DFT results

GeBi3SbTe7 in P3m1 by GLLB-SC => electron effective mass m* 0.15 m_0
MnNi2P in Fm-3m by PBE => formation energy -0.20 eV atom⁻¹
SnSi3C2Ge2 in Cm, (010) in-plane biaxial strain of +0.5% by PBE => average volume per atom 16.6 Å^3/atom
Be2RuPt in P4/mmm, +3.6% shear strain between [100] and [001] by PET-OMAD-S (machine-learned potential) => energy relative to the unstrained structure 4.440 meV/atom, τ 3.656 GPa
ZrMoSe2Te2 in Cm, uniaxial strain ε = +1% along [001] by PBE+D3(BJ) => unit-cell parameter a 14.34 Å, b-axis lattice constant 3.210 Å, cell length c 6.400 Å, mass density 6.933 g/cm3, mean nearest-neighbour distance 2.655 Å, shortest Se–neighbor distance in the first coordination shell 2.526 Å
ordered CdI1.5Cl0.5 in R-3m, (0001) in-plane biaxial strain of +0.8% by r2SCAN+D3(BJ) (remark: doubtful) => hole conductivity effective mass (directional harmonic mean) 0.681 m_0
FeNbS2Te2 in P-6m2 by LDA => density of states within about 0.2 eV of the Fermi energy 1.022 states/eV per atom, spin polarisation near the Fermi level -7.34 %, maximum local spin moment 1.019 Bohr magnetons
InAlSn2O6 in R3, (0001) in-plane biaxial strain of +0.5% by LDA => hole conductivity effective mass (directional harmonic mean) 2.204 m_0
KMgScH6 in P-6m2 by MACE-MPA-0 (machine-learned potential) => formation energy -0.20 eV atom⁻¹
KYInTaO6 in P4mm by HSE06@PBE => calculated direct band gap 4.526 eV
Hf2CTa in Imm2 by PBEsol => average volume per atom 16.2 Å^3/atom
Mn6IrNiN2 in P4/mmm by LDA => elastic constant C33 674.7 GPa, elastic constant C44 141.6 GPa
ScPb2SbO6 in P4/mmm, (100) in-plane biaxial strain of +1.2% by HSE06 => calculated direct band gap 3.344 eV
CdPbS2 in R3m by PET-OMAD-S (machine-learned potential) => average volume per atom 29.2 Å^3/atom
Ge2Bi2S5, atomically thin sheet by r²SCAN => CBM depth below vacuum 5.00 eV
Al4AsN3 in P-43m by PBEsol => average volume per atom 13.0 Å^3/atom
TiTaCN in R3m by revTPSS => calculated Eg 0.00 eV
Zn2SiO4 in I-42d, +3.6% uniaxial strain along [001] by PBEsol => average volume per atom 11.4 Å^3/atom [experimental value: unstrained Zn2SiO4 (R-3): volume = 12.52 Å³/atom (diffraction)]
YSc2In2N5 in R-3m, (0001) in-plane biaxial strain of -1.5% by PBEsol => calculated direct band gap 1.655 eV
Pb2TiVS6 in Pmm2, (001) in-plane biaxial strain of +1.6% by LDA => electronic DOS g(EF) 0.340 states/eV per atom, spin polarisation near the Fermi level 74.22 %, maximum local spin moment 0.698 Bohr magnetons, energy relative to the unstrained structure 1.935 meV/atom, average in-plane stress (tensile positive) 1.028 GPa
ordered Na0.5Li0.5Cl in Amm2 by PBEsol => mass density 2.058 g/cm3, mean nearest-neighbour distance 2.493 Å, unit-cell parameter a 3.672 Å, b-axis lattice constant 3.520 Å, cell length c 12.59 Å, avg. NN distance at the Li site (5 neighbors) 2.569 Å
NiAs-type MoN in P63/mmc by optB88-vdW => formation energy -0.80 eV atom⁻¹ [experimental value: MoN (phase not stated): formation enthalpy = -70 kJ/mol]
HfTi2O6 in C2 by PBE => unit-cell parameter a 10.35 Å, b-axis lattice constant 5.792 Å, cell length c 6.458 Å, mass density 3.177 g/cm3, mean nearest-neighbour distance 1.834 Å, angle between the a and c axes of the conventional cell 90.63 deg
Ru2CoCu in Pmmm, (001) in-plane biaxial strain of +1.5% by PBEsol (remark: doubtful) => density of states within about 0.2 eV of the Fermi energy 1.377 states/eV per atom, ⟨vF⟩ 2.951 10⁵ m/s, energy relative to the unstrained structure 6.279 meV/atom, average in-plane stress (tensile positive) 5.404 GPa